[PBE] LaV12B6 (space group R-3m): cell length a = 10.13 Å, unit-cell parameter c = 7.922 Å
[rev-vdW-DF2] GeBiSbTe4 (space group R3m): cell length a = 4.321 Å, unit-cell parameter c = 41.35 Å, D_calc = 6.809 g/cm3, average nearest-neighbor distance = 3.023 Å, shortest Bi nearest-neighbour distance = 3.091 Å, maximum first-shell Bi–neighbour separation r_max = 3.221 Å
[r2SCAN] NiAs-type nickel antimonide: cell length a = 3.926 Å, unit-cell parameter c = 5.131 Å, D_calc = 8.752 g/cm3, average nearest-neighbor distance = 2.585 Å, shortest Sb nearest-neighbour distance = 2.604 Å, maximum first-shell Sb–neighbour separation r_max = 2.604 Å; vs measured: a = 3.94, c = 5.14 Å (NiAs type), density 8.74 g/cm³ (breithauptite, X-ray density)
[PBEsol] La2AuGe3Si3 (space group Amm2), at 1 GPa: cell length a = 4.149 Å, unit-cell edge length b = 4.036 Å, unit-cell parameter c = 22.33 Å, D_calc = 6.900 g/cm3, average nearest-neighbor distance = 2.571 Å
[PBE] ordered In0.5Ga0.5N (space group R-3m): cell length a = 3.175 Å, unit-cell parameter c = 15.63 Å, D_calc = 7.762 g/cm3, average nearest-neighbor distance = 2.215 Å, d_min(Ga–any atom) = 2.179 Å
[LDA] ZrSi5N8 (space group I-4), -0.75% isotropic strain within the (001) plane: cell length a = 6.598 Å, unit-cell parameter c = 6.612 Å, D_calc = 3.966 g/cm3, average nearest-neighbor distance = 1.745 Å, shortest Si nearest-neighbour distance = 1.694 Å, maximum first-shell Si–neighbour separation r_max = 1.796 Å
[PBE+U] Bi2VO5 (space group Cmc21): cell length a = 15.84 Å, unit-cell edge length b = 5.731 Å, unit-cell parameter c = 5.656 Å
[r2SCAN+D3(BJ)] Al2Ge4O11 (space group P-1), uniaxially strained by -0.5% along [010]: cell length a = 5.282 Å, unit-cell edge length b = 5.273 Å, unit-cell parameter c = 9.453 Å, D_calc = 3.789 g/cm3, average nearest-neighbor distance = 1.736 Å, shortest O nearest-neighbour distance = 1.685 Å
[r2SCAN] PtCu6 (space group R-3m), -1% biaxial strain in the (0001) plane: cell length a = 2.590 Å, unit-cell parameter c = 43.84 Å, D_calc = 11.27 g/cm3, average nearest-neighbor distance = 2.528 Å, shortest Pt nearest-neighbour distance = 2.590 Å, maximum first-shell Pt–neighbour separation r_max = 2.685 Å
[PBE] CoIrGeSi (space group P2_1): cell length a = 4.639 Å, unit-cell edge length b = 4.778 Å, unit-cell parameter c = 4.796 Å, D_calc = 11.00 g/cm3, average nearest-neighbor distance = 2.345 Å, β (conventional cell) = 91.29 degrees
[PBE] GeSi2N4 (space group Pm), P = 20 GPa: cell length a = 7.538 Å, unit-cell edge length b = 2.915 Å, unit-cell parameter c = 7.626 Å, D_calc = 4.215 g/cm3, average nearest-neighbor distance = 1.722 Å, shortest Si nearest-neighbour distance = 1.694 Å
[PBEsol] Ni2PrB2C (space group I4/mmm): cell length a = 3.591 Å, unit-cell parameter c = 10.07 Å, D_calc = 7.467 g/cm3, average nearest-neighbor distance = 1.860 Å, shortest B nearest-neighbour distance = 1.496 Å, maximum first-shell B–neighbour separation r_max = 1.496 Å; vs measured: a = 3.712 Å (298 K)
[PBE+D3(BJ)] SnZnO2 (space group Pmm2), P = 2 GPa: cell length a = 5.490 Å, unit-cell edge length b = 5.510 Å, unit-cell parameter c = 8.095 Å, D_calc = 5.861 g/cm3, average nearest-neighbor distance = 2.066 Å, shortest Sn nearest-neighbour distance = 2.219 Å
[PBE] ZrTaNb4N6 (space group P3m1): cell length a = 3.150 Å, unit-cell parameter c = 15.35 Å, D_calc = 9.162 g/cm3, average nearest-neighbor distance = 2.211 Å, shortest Zr nearest-neighbour distance = 2.265 Å, maximum first-shell Zr–neighbour separation r_max = 2.291 Å
[PBE] MnFePdNi5 (space group Amm2), -3% biaxial strain in the (001) plane: cell length a = 3.504 Å, unit-cell edge length b = 7.024 Å, unit-cell parameter c = 7.517 Å, D_calc = 9.168 g/cm3, average nearest-neighbor distance = 2.464 Å, shortest Ni nearest-neighbour distance = 2.433 Å
[PBEsol] Ti3WO8 (space group P2/m), P = 2.5 GPa: cell length a = 4.659 Å, unit-cell edge length b = 2.896 Å, unit-cell parameter c = 9.301 Å, D_calc = 6.027 g/cm3, average nearest-neighbor distance = 1.934 Å, shortest Ti nearest-neighbour distance = 1.903 Å
[PBEsol] ordered AlP0.25As0.75 (space group Amm2): cell length a = 3.985 Å, unit-cell edge length b = 7.965 Å, unit-cell parameter c = 11.25 Å, D_calc = 3.381 g/cm3, average nearest-neighbor distance = 2.419 Å, shortest Al nearest-neighbour distance = 2.393 Å
[PBEsol] yttrium niobate (YNbO4) (space group I-4m2), P = 12 GPa: cell length a = 3.938 Å, unit-cell parameter c = 10.53 Å, D_calc = 5.001 g/cm3, average nearest-neighbor distance = 1.974 Å, shortest Y nearest-neighbour distance = 2.091 Å, maximum first-shell Y–neighbour separation r_max = 2.091 Å; vs measured: YNbO4 (C2/c) at ambient pressure: density 5.52 g/cm³
[PBE] FeCoCuPb (space group F-43m): cell length a = 6.187 Å, D_calc = 10.81 g/cm3, average nearest-neighbor distance = 2.679 Å
[PBEsol] ordered Ga0.5Al0.5As (space group P3m1): cell length a = 4.001 Å, unit-cell parameter c = 6.585 Å, D_calc = 4.485 g/cm3, average nearest-neighbor distance = 2.454 Å
[PBE] Zn5MgO6 (space group Cm), +1.6% isotropic strain within the (001) plane: cell length a = 12.19 Å, unit-cell edge length b = 3.347 Å, unit-cell parameter c = 7.637 Å, D_calc = 4.936 g/cm3, average nearest-neighbor distance = 2.006 Å, shortest O nearest-neighbour distance = 1.992 Å
[PBE] VPb2ScO6 (space group P4/mmm): cell length a = 4.031 Å, unit-cell parameter c = 7.924 Å, D_calc = 7.818 g/cm3, average nearest-neighbor distance = 2.100 Å
[PBEsol] Co2PtNiSi4 (space group Pm), -1% biaxial strain in the (001) plane: cell length a = 5.107 Å, unit-cell edge length b = 3.300 Å, unit-cell parameter c = 5.819 Å, D_calc = 8.196 g/cm3, average nearest-neighbor distance = 2.275 Å, shortest Pt nearest-neighbour distance = 2.368 Å
[PBEsol] D023 hafnium trialuminide, uniaxially strained by -2% along [001]: cell length a = 3.984 Å, unit-cell parameter c = 16.72 Å, D_calc = 6.495 g/cm3, average nearest-neighbor distance = 2.817 Å, shortest Hf nearest-neighbour distance = 2.817 Å, maximum first-shell Hf–neighbour separation r_max = 2.958 Å; vs measured: unstrained HfAl3 (I4/mmm): a = 3.988, c = 17.14 Å (powder X-ray diffraction), density 6.31 g/cm³ (X-ray)
[PBE] Ga3InN3Sb (space group Pmm2), uniaxially strained by +1.6% along [100]: cell length a = 3.315 Å, unit-cell edge length b = 7.877 Å, unit-cell parameter c = 4.951 Å, D_calc = 6.265 g/cm3, average nearest-neighbor distance = 2.138 Å, shortest Sb nearest-neighbour distance = 2.732 Å
[PBE] BaSrIn2O5 (space group Cc), +1.5% uniaxial strain along [100]: cell length a = 17.62 Å, unit-cell edge length b = 6.141 Å, unit-cell parameter c = 5.963 Å, D_calc = 5.846 g/cm3, average nearest-neighbor distance = 2.213 Å, shortest In nearest-neighbour distance = 2.049 Å
[PBE] ordered In0.5Al0.5N (space group Pmn2_1), -1.5% isotropic strain within the (001) plane: cell length a = 3.273 Å, unit-cell edge length b = 5.811 Å, unit-cell parameter c = 5.392 Å, D_calc = 5.499 g/cm3, average nearest-neighbor distance = 1.949 Å, shortest In nearest-neighbour distance = 2.120 Å
[PBE] MnTa4S8 (space group P6_3/mmc), +2.4% isotropic strain within the (0001) plane: cell length a = 6.844 Å, unit-cell parameter c = 12.36 Å, D_calc = 6.856 g/cm3, average nearest-neighbor distance = 2.496 Å, shortest S nearest-neighbour distance = 2.470 Å, maximum first-shell S–neighbour separation r_max = 2.528 Å
[PBE+U] Hg2FeBa2F10 (space group C2/m): cell length a = 19.57 Å, unit-cell edge length b = 6.946 Å, unit-cell parameter c = 7.470 Å, β (conventional cell) = 108.0 degrees
[PBE] GeAsSe, 2D form: cell length a = 5.120 Å, unit-cell edge length b = 10.37 Å, average nearest-neighbor distance = 2.425 Å, thickness between the outermost atoms = 3.430 Å, shortest Ge nearest-neighbour distance = 2.389 Å, maximum first-shell Ge–neighbour separation r_max = 2.510 Å
[PBE+D3(BJ)] 3R-molybdenum disulfide, P = 1 GPa: cell length a = 3.144 Å, unit-cell parameter c = 17.71 Å, D_calc = 5.259 g/cm3, average nearest-neighbor distance = 2.395 Å, shortest S nearest-neighbour distance = 2.395 Å, maximum first-shell S–neighbour separation r_max = 2.396 Å; vs measured: MoS2 (3R, R3m) at ambient pressure: density 5.0098 g/cm³ (single crystal); MoS2 (rhombohedral, R3m) at ambient pressure: a = 3.16, c = 18.45 Å
[r2SCAN+rVV10] Mo4SSe3Te4 (space group Pm): cell length a = 5.902 Å, unit-cell edge length b = 3.408 Å, unit-cell parameter c = 13.62 Å, D_calc = 7.053 g/cm3, average nearest-neighbor distance = 2.570 Å, β (conventional cell) = 90.02 degrees